Computed values

formula	space group	method	volume [Å³ per atom]	experiment
WC	P63/mmc	r2SCAN	10.5	WC (P-6m2): volume = 10.38 Å³/atom (300 K, diffraction)